HSE06@PBE gives ZnSiN2 [R3m, No. 160] (-1.5% (0001) biaxial strain) a computed direct gap E_g,dir of 2.342 eV.
HSE06@PBE gives t-ZrO2 (+2% (001) biaxial strain) a computed direct gap E_g,dir of 5.768 eV. As measured, ZrO2 (tetragonal, P42/nmc) has a smallest direct gap of 5.87 eV (film, nanostructure, 5 nm layers in Al2O3 nanolaminate, Al2O3 absorption subtracted, optical transmission and reflection).
HSE06@PBE gives zinc-blende BN ((111) in-plane biaxial strain of +1%, no out-of-plane cell relaxation) a computed direct gap E_g,dir of 10.41 eV. As measured, BN (hexagonal (layered), P63/mmc) has a smallest direct gap of 6.42 eV (film, 300 K, photocurrent excitation spectroscopy).
GW (G₀W₀@PBE) gives ordered Sc0.5Al0.5N [P3m1, No. 156] a computed direct gap E_g,dir of 4.513 eV.